First-principles data

Calculations on n-type conduction in LiHoS$_{2}$ (R$\bar{3}$m) with DFT-HSE06 yield a Seebeck coefficient at 600 K (doping 1e+18 per cm³) of -599 μV/K, a Seebeck coefficient at 600 K (doping 1e+19 per cm³) of -401 μV/K, a Seebeck coefficient at 600 K (doping 1e+20 per cm³) of -211 μV/K and a Seebeck coefficient at 600 K (doping 1e+21 per cm³) of -69 μV/K.
With DFT-r2SCAN, we obtain for Mg10Si3O14F4 (Pnnm) an electron Frohlich coupling of 2.10, an electron polaron binding of 182 meV, an electron polaron mass of 0.64 m_e, a hole Frohlich coupling of 17.9 and a mean longitudinal polar phonon of 85 meV.
With r²SCAN + spin-orbit coupling, we obtain for BaAg$_{2}$SiTe$_{3}$Se (P1) (remark: The undoped crystal's own electrons and holes change the coefficient by 10 μV/K or more up to 10¹⁹ per cm³ at 600 K and up to 10¹⁹ at 900 K, and the second set's often at heavier doping and lower temperature too. Those values hang on the gap, and on giving electrons and holes the same relaxation time. r2SCAN usually makes a gap too narrow. HSE06 gives these bands a gap of 0.55 eV) a undoped Seebeck coefficient (300 K) of 48 μV/K, a undoped Seebeck coefficient (600 K) of 30 μV/K and a undoped Seebeck coefficient (900 K) of 24 μV/K.
Calculations on ZnSiN2 (I-42d) with DFT-r2SCAN yield a powder d of 2.62 pm/V, a largest d with pump and harmonic polarised alike of 3.58 pm/V and a Miller ratio of 0.046 pm/V.
With r²SCAN + spin-orbit coupling, we obtain for electrons in Sr2Sb2O2Se3 (C2/m) (remark: The undoped crystal's own electrons and holes change the coefficient by 10 μV/K or more up to 10¹⁸ per cm³ at 900 K, and the second set's often at heavier doping and lower temperature too. Those values hang on the gap, and on giving electrons and holes the same relaxation time. r2SCAN usually makes a gap too narrow. HSE06 gives these bands a gap of 1.12 eV) a Seebeck coefficient at 300 K (doping 1e+18 per cm³) of -474 μV/K, a Seebeck coefficient at 300 K (doping 1e+19 per cm³) of -284 μV/K, a Seebeck coefficient at 300 K (doping 1e+20 per cm³) of -130 μV/K and a Seebeck coefficient at 300 K (doping 1e+21 per cm³) of -39 μV/K.
Calculations on Ag$_{2}$MnS$_{3}$ (Cc) with DFT-r2SCAN yield a highest phonon frequency of 378 cm-1, a mean phonon frequency of 164 cm-1, a Debye temperature of the mean phonon frequency of 314 K, a widest phonon gap of 47 cm-1, a zero point energy of 30.5 meV/atom and an isochoric specific heat at 298 K of 0.380 J/(g K).
Calculations on CrO(PO$_{4}$) (Pnma) with r²SCAN+U yield a highest mode slope of 1.9 cm-1/GPa, a highest mode Gruneisen parameter of 0.05 and a bulk modulus of 31 GPa.
Calculations on n-type conduction in AgCuIn$_{2}$Te$_{4}$ (I$\bar{4}$2m) with r²SCAN + spin-orbit coupling (remark: The undoped crystal's own electrons and holes change the coefficient by 10 μV/K or more up to 10¹⁹ per cm³ at 600 K and up to 10¹⁹ at 900 K, and the second set's often at heavier doping and lower temperature too. Those values hang on the gap, and on giving electrons and holes the same relaxation time. r2SCAN usually makes a gap too narrow. HSE06 gives these bands a gap of 0.52 eV) yield a Seebeck coefficient at 900 K (doping 1e+18 per cm³) of -124 μV/K, a Seebeck coefficient at 900 K (doping 1e+19 per cm³) of -171 μV/K and a Seebeck coefficient at 900 K (doping 1e+20 per cm³) of -137 μV/K.
Calculations on the inner-shell 1s electrons of O atoms in Gd$_{6}$BiO$_{12}$ (R$\bar{3}$) (reference: IrO2, in space group 136) with DFT-r2SCAN yield a binding energy from the Fermi level of 527.15 eV, a binding energy shift of -2.85 eV, an initial state part of the shift of -3.38 eV and a screening part of the shift of 0.54 eV.
With DFT-r2SCAN, we obtain for ZnGa$_{2}$Se$_{3}$S (P1) (at 600 K) a lattice thermal conductivity (a) of 4.0 W/(m K), a lattice thermal conductivity (b) of 4.1 W/(m K) and a lattice thermal conductivity (c) of 5.1 W/(m K).
With DFT-r2SCAN, we obtain for ZnKB₃O₆ (P-1) a volume of 12.3 Å³ per atom. Experiment gives it a volume of 12.24 Å³/atom (93 K, diffraction).
With DFT-r2SCAN, we obtain for Mg$_{8}$ZnN$_{6}$ (P6$_{3}$/mcm) a strongest Raman line of 605 cm-1, a strongest Raman line percent of area of 19, a strongest Raman line efficiency of 71 ×10⁻⁹ per cm per sr, a total Raman efficiency of 370 ×10⁻⁹ per cm per sr and a mean electronic permittivity of 5.18.